Computed values

Q: What does LDA give for orthorhombic NbTaO5 (Pmn21) (uniaxially strained by +0.5% along [010])?
A: The length of lattice vector a is 3.809 Å, the lattice constant b is 3.887 Å, the unit-cell edge length c is 12.88 Å, the mass density is 6.160 g cm⁻³, the mean nearest-neighbour distance is 1.882 Å and the minimum first-shell distance around Nb is 1.807 Å.

Q: What does PBE give for ReO3-type aluminum fluoride?
A: The Voigt–Reuss–Hill shear modulus is 75.84 GPa, the E_VRH is 189.1 GPa, the single-crystal elastic constant C11 is 294.8 GPa, the single-crystal elastic constant C12 is 38.97 GPa and the single-crystal elastic constant C44 is 52.70 GPa.

Q: What does r²SCAN give for monoclinic AlInN2 (C2/m)?
A: The average of the 6 shortest interatomic distances from the In site is 2.251 Å.

Q: What does PBE give for tetragonal sodium lanthanum titanate (I-42m) (+2.4% biaxial (100) strain at constant perpendicular cell length)?
A: The mean nearest-neighbour distance is 2.108 Å, the minimum first-shell distance around Ti is 1.984 Å and the d_max from Ti to its first coordination shell is 2.025 Å.

Task: estimate the r²SCAN+rVV10 result for a sheet of VSnS2Se2.
Answer: E_vac − E_F 6.05 eV

Task: estimate the PET-MAD-S 1.6+D3(BJ) (machine-learned potential) result for trigonal Sn4ZrS8Se2 (P3m1).
Answer: Voigt–Reuss–Hill shear modulus 22.50 GPa, E_VRH 56.66 GPa, single-crystal elastic constant C11 126.6 GPa, single-crystal elastic constant C12 39.85 GPa, single-crystal elastic constant C13 12.83 GPa and single-crystal elastic constant C33 38.31 GPa

Task: estimate the HSE06 result for an isolated sheet of Pb4SSeTe2 (remark: doubtful).
Answer: CBM depth below vacuum 3.93 eV

Task: estimate the PBEsol+D3(BJ) result for tetragonal AlInP2 (P-4m2).
Answer: calculated energy gap 1.51 eV
Measurements on In0.5Al0.5P (zincblende random alloy, F-43m) find a smallest direct gap of 2.6 eV (film, low-temperature optical absorption).

Q: What does LDA give for cubic HfZrSrBaO6 (F-43m) (remark: doubtful: it includes the strain energy of another functional's geometry)?
A: The formation energy from the elements is -3.74 eV per atom.

Task: estimate the PBE result for Al2Sc3N5 (Immm).
Answer: direction-averaged hole mass m_h (harmonic mean) 0.414 mₑ

Q: What does r²SCAN give for cubic TaBiSn2O6 (Fm-3m) (remark: doubtful: it includes the strain energy of another functional's geometry)?
A: The formation energy from the elements is -1.61 eV per atom.

Q: What does PET-OMAD-S (machine-learned potential) give for monoclinic Pb4MgS3Se2 (Cm)?
A: The min. optical phonon freq. at Γ (imag. as negative) is 39.04 cm-1.

Task: estimate the MACE-MPA-0 (machine-learned potential) result for antifluorite rubidium sulfide (Fm-3m) (ε_biax = -3% in the (001) plane).
Answer: volume per atom 38.3 Å³ per atom
Experimentally, unstrained Rb2S (Fm-3m) has a volume of 37.31 Å³/atom (diffraction).

Q: What does r²SCAN give for tetragonal AlIrRuTi (P4mm) (uniaxially strained by +1% along [110])?
A: The volume per atom is 14.1 Å³ per atom.

Task: estimate the PET-MAD-S 1.6 (machine-learned potential) result for PbZnSeTe (P3m1).
Answer: volume per atom 33.8 Å³ per atom

Task: estimate the PBEsol result for an isolated sheet of Ti2Si2S4TeSe3 (in the unit cell of Sn2Si2S4TeSe3) (remark: doubtful: a control may not isolate what it is meant to, or may not be quite as described).
Answer: D(E) averaged from about 0.2 eV below to about 0.2 eV above E_F 0.185 states/eV per atom

Q: What does PBEsol give for monoclinic GeSn2N4 (P21/m) (remark: without LO-TO splitting)?
A: The highest optical phonon frequency at Γ is 800 cm-1.

Q: What does B3LYP give for triclinic Zn2Mg2S3Se (P1) (Cm-type order, 58% pairs of dissimilar atoms)?
A: The calculated energy gap is 3.81 eV.

Task: estimate the PBEsol result for trigonal Nb2SrSn3O9 (P-3m1).
Answer: direction-averaged hole mass m_h (harmonic mean) 0.649 mₑ

Task: estimate the SevenNet-l3i5 (machine-learned potential) result for SnSiO4 (C2).
Answer: bulk elastic modulus 24 GPa

Task: estimate the PBE+D3(BJ) result for trigonal SnSeTe (P3m1).
Answer: length of lattice vector a 4.120 Å, unit-cell edge length c 5.494 Å, mass density 6.688 g cm⁻³, mean nearest-neighbour distance 2.892 Å, minimum first-shell distance around Te 2.968 Å and d_max from Te to its first coordination shell 3.201 Å

Q: What does GFN1-xTB (tight binding) give for 1T-TiS2 (P-3m1) (+2% biaxial strain in the (0001) plane, other dimensions held) (remark: doubtful: it relaxed to a cell whose proportions differ from the given one's by over 8%; without LO-TO splitting)?
A: The highest optical phonon frequency at Γ is 302 cm-1.

Task: estimate the PBE result for tetragonal AlCoNiTi (P4mm).
Answer: volume per atom 12.8 Å³ per atom

Q: What does r²SCAN give for tetragonal Al2NP (P-4m2)?
A: The volume per atom is 14.8 Å³ per atom.

Q: What does GFN1-xTB (tight binding) give for NbW3Se8 (Imm2) (-1.5% uniaxial strain along [001])?
A: The calculated energy gap is 0.00 eV.

Q: What does WC give for monoclinic NiPdTi2Si4 (Pm)?
A: The calculated energy gap is 0.00 eV.

Q: What does PBE0 give for cubic perovskite strontium stannate (P = 10 GPa)?
A: The calculated energy gap is 4.73 eV.
Measurements on SrSnO3 (Pnma) at ambient pressure find a band gap of 3.9 eV (powder, 295 K, UV-Vis-NIR reflectance).

Q: What does PBE give for orthorhombic Nb2CSi (Pmmn)?
A: The volume per atom is 14.3 Å³ per atom.

Task: estimate the PBEsol result for alpha-titanium (P63/mmc).
Answer: volume per atom 16.7 Å³ per atom
In experiments on it, the volume is 17.66 Å³/atom (diffraction).

Task: estimate the GFN1-xTB (tight binding) result for gallium nitride (+4.5% shear, axes [1-100] and [0001]) (remark: without LO-TO splitting).
Answer: highest optical phonon frequency at Γ 461 cm-1
As measured, unstrained GaN (P63mc) has a highest zone-centre phonon of 692 cm⁻¹ (300 K, inelastic x-ray scattering).

Task: estimate the PBE result for orthorhombic ScYbSb4 (Amm2).
Answer: formation energy from the elements -0.53 eV per atom

Task: estimate the HSE06@PBE result for a sheet of InSbSeTe2 (on the lattice of BiSbSeTe2).
Answer: calculated energy gap 1.09 eV